1. Os2SiTi in Fm-3m: PBEsol (remark: without LO-TO splitting) highest Γ-point phonon frequency 303 1/cm
2. BiSSbSe2 in P3m1: r²SCAN+D3(BJ) (remark: without LO-TO splitting) highest Γ-point phonon frequency 231 1/cm
3. gamma-dinickel orthosilicate, +0.8% biaxial strain parallel to (110): r2SCAN (remark: without LO-TO splitting) highest Γ-point phonon frequency 825 1/cm [experiment: unstrained Ni2SiO4 (spinel, Fd-3m): highest zone-centre phonon = 849 cm⁻¹ (Raman)]
4. NaSbTe2Zr2 in R-3m: PBEsol (remark: without LO-TO splitting) highest Γ-point phonon frequency 217 1/cm
5. ordered Sn0.1Ge0.3Si0.6 in Imm2, +3% biaxial strain parallel to (100): r2SCAN (remark: doubtful: differences from other cells or methods may come from unequal k-meshes, smearings or other settings; without LO-TO splitting) highest Γ-point phonon frequency 460 1/cm
6. PdTa in P4/mmm: HSE06 (remark: without LO-TO splitting) highest Γ-point phonon frequency 178 1/cm
7. AsCa2Cd2ClS2 in Imm2: PET-MAD-S 1.6 (machine-learned potential) (remark: without LO-TO splitting) highest Γ-point phonon frequency 365 1/cm
8. GeHfN2O in Cm: PBEsol (remark: without LO-TO splitting) highest Γ-point phonon frequency 900 1/cm
9. Al2C2Ti3V in P3m1: r2SCAN (remark: without LO-TO splitting) highest Γ-point phonon frequency 663 1/cm
10. AlAu in Pnma: HISS (remark: doubtful: it relaxed to a cell whose proportions differ from the given one's by over 8%; without LO-TO splitting) highest Γ-point phonon frequency 358 1/cm
11. ordered Sn0.25Si0.25Ge0.5 in Pm: PBEsol (remark: without LO-TO splitting) highest Γ-point phonon frequency 375 1/cm
12. L12 Ir3Nb, uniaxial strain ∥ [111]: +3%, transverse dimensions constant: PET-OMAD-S (machine-learned potential) (remark: without LO-TO splitting) highest Γ-point phonon frequency 168 1/cm
13. C2CrMoNbV in P4mm: HSE06 (remark: without LO-TO splitting) highest Γ-point phonon frequency 715 1/cm
14. 4Hb-tantalum disulphide, +0.5% biaxial strain parallel to (0001): HSE06+D3(BJ) (remark: without LO-TO splitting) highest Γ-point phonon frequency 415 1/cm [experiment: unstrained TaS2 (2H, P63/mmc): highest zone-centre phonon = 400 cm⁻¹ (Raman spectroscopy)]
15. MgVSi in P4/nmm, at 4 GPa: PBEsol (remark: without LO-TO splitting) highest Γ-point phonon frequency 384 1/cm
16. Al3Hf2W in R-3m, +1.5% [0001] uniaxial strain: r2SCAN (remark: without LO-TO splitting) highest Γ-point phonon frequency 497 1/cm
17. CrTa2V2W in P4mm: PET-OMat-S (machine-learned potential) (remark: without LO-TO splitting) highest Γ-point phonon frequency 292 1/cm
18. thortveitite (Sc2Si2O7) in C2/m, +2.4% biaxial strain in the (001) plane, other dimensions held: PBEsol (remark: without LO-TO splitting) highest Γ-point phonon frequency 1083 1/cm
19. As2BaCrNi in I-4m2: SevenNet-l3i5 (machine-learned potential) (remark: without LO-TO splitting) highest Γ-point phonon frequency 217 1/cm
20. CdY2SiO6 in R-3: SevenNet-l3i5 (machine-learned potential) (remark: without LO-TO splitting) highest Γ-point phonon frequency 692 1/cm
21. Li3O4U in I4/mmm, +1% [100] uniaxial strain: PBEsol (remark: without LO-TO splitting) highest Γ-point phonon frequency 601 1/cm
22. Hf2PtW in Fm-3m: PBEsol (remark: without LO-TO splitting) highest Γ-point phonon frequency 160 1/cm
23. AlCuGaHf in Pmmm: HSE06 (remark: without LO-TO splitting) highest Γ-point phonon frequency 321 1/cm
24. EuGe2Ir2 in I4/mmm: r2SCAN (remark: without LO-TO splitting) highest Γ-point phonon frequency 261 1/cm